Simulation summary

MACE-MPA-0 (machine-learned potential) gives the V-Fe-Co compound V2Fe3Co [P6_3/mmc] an elastic constant C44 of 46.82 GPa, a ν_H of 0.302, a polycrystalline longitudinal sound velocity of 5.380 km/s, a S-wave velocity of the polycrystalline material of 2.863 km/s and an elastic-constant Debye temperature T_D of 416.5 K.
r²SCAN gives Ca3SiO [Imma] ((010) biaxial strain, ε = -3%) a cell volume per atom of 19.9 Å^3/atom. In experiments on unstrained Ca3SiO (Pnma), the volume is 20.98 Å³/atom (diffraction).
GGA-PBEsol gives Co3Ag6Sn2Bi [P3m1] (remark: doubtful) a net magnetic moment μ of 0.15 Bohr magnetons per atom.
HSE06+D3(BJ) predicts that C7H10O5 [P2_1] has a calculated electronic band gap of 6.33 eV.
r²SCAN predicts that LaNi7O12 (lanthanum nickel oxide) [Im-3] (at 6 gigapascals) has an average DOS within approximately ±0.4 eV of the Fermi level of 0.271 states/eV per atom, a spin polarisation near the Fermi level of 9.42 % and a maximum spin magnetic moment on a single atom of 0.955 Bohr magnetons.
evGW0@PBEsol gives a nanosheet of Al2Si2P3Br3 a calculated minimum direct band gap of 4.305 eV.
r²SCAN gives the Co-Pt-Ni compound Co2Pt2Ni [Imm2] (remark: doubtful: it includes the strain energy of another functional's geometry) a formation energy from the elements of -0.05 eV per atom.
PET-OMat-S (machine-learned potential) gives PuRu2Si2 (plutonium ruthenium silicide) [Fmmm] ((001) biaxial strain, ε = +1.2%) (remark: not the ground state) a ΔE vs. the undeformed cell of 3.848 meV atom⁻¹ and a direction-averaged in-plane stress σ_ip (positive for tension) of 3.002 GPa.